zirconium(IV) chloride (P2/c) by PET-OMat-S+D3(BJ) (machine-learned potential) -> volume 27.7 Å³/atom; vs lab value: volume = 27.82 Å³/atom (diffraction)